Simulation summary

r2SCAN predicts that Ag3As (space group Pmm2) (-2% biaxial strain in the (001) plane) has a density of states N(E) averaged over approximately EF ± 0.2 eV of 0.278 states/eV per atom, a ⟨vF⟩ of 8.344 10⁵ m/s, a ΔE vs. the undeformed cell of 4.506 meV per atom and an average of the two in-plane principal stresses (tension taken as positive) of -2.047 GPa. rev-vdW-DF2 predicts that WMoO₆ (space group Pmn2₁) has a mean atomic volume of 13 Å3/atom. SevenNet-0 (machine-learned potential) gives Sn₄GeSi₇ (space group Cm) a mean atomic volume of 25 Å3/atom. PBEsol gives CrNbN₂ (space group P6̄m2) (collinear AFM, moments changing sign from one (101̄1) plane to the next) (remark: doubtful) a magnetization M of 0.0 μB/atom. PET-OMat-S (machine-learned potential) gives A15 V₃Si a formation energy of -0.5 eV per atom. When it is measured, the formation enthalpy is -150.7 kJ/mol (cubic). MACE-MPA-0 (machine-learned potential) gives orthorhombic tridymite (SiO₂) (space group C222₁) a mean atomic volume of 16 Å3/atom. When it is measured, the volume is 15.08 Å³/atom (diffraction). r2SCAN gives Sc₂PI₃ (space group P4/mmm) (remark: doubtful: it includes the strain energy of another functional's geometry) a formation energy of -1.1 eV per atom. PBEsol gives MgZnO₂ (space group C2/m) (under uniaxial strain of -3.6% in the [100] direction, other dimensions fixed) a calculated band gap of 2.4 eV. As measured, Mg0.5Zn0.5O (alloy) has a band gap of 4.5 eV (film, metastable solid solution). PBE+D3(BJ) gives beta-GaS (space group P6₃/mmc) (+1% equibiaxial strain in (0001)) a ΔE vs. the undeformed cell of 1.534 meV per atom and an average of the two in-plane principal stresses (tension taken as positive) of 1.284 GPa. PET-OMat-S (machine-learned potential) predicts that HfTiMo2Si4 (space group Pm) has a lowest q = 0 optical phonon frequency ν_opt (minus sign if imaginary) of 133.8 cm-1. PBEsol gives NbW7 (space group P2/m) a density of states N(E) averaged over approximately EF ± 0.2 eV of 0.419 states/eV per atom. PBEsol predicts that LaAlO₃ (space group I4/mcm) (shear strain of +4.5% between the [110] and [001] directions) (remark: doubtful) has a harmonic mean of the directional hole effective masses of 0.981 m_0. rigid-ion Morse (force field) predicts that LiAlZr2O6 (space group Pmm2) (remark: without LO-TO splitting) has a highest-frequency Γ mode without LO–TO splitting of 949 cm-1. PBEsol gives Li₂FeP₂S₆ (space group P312) (+0.5% equibiaxial strain in (0001)) a mean atomic volume of 18 Å3/atom. PBE predicts that Ta₂TiVB₄ (space group P2/m) (remark: doubtful: it includes the strain energy of another functional's geometry) has a formation energy of -0.5 eV per atom. HSE06 predicts that GaAl3O6 (space group R3) (+6.75% shear strain between [1-100] and [11-20]) has a calculated band gap of 6.2 eV. Experiment gives GaAl3O6 (alloy, R-3c) a band gap of 7.88 eV (film, XPS energy-loss onset).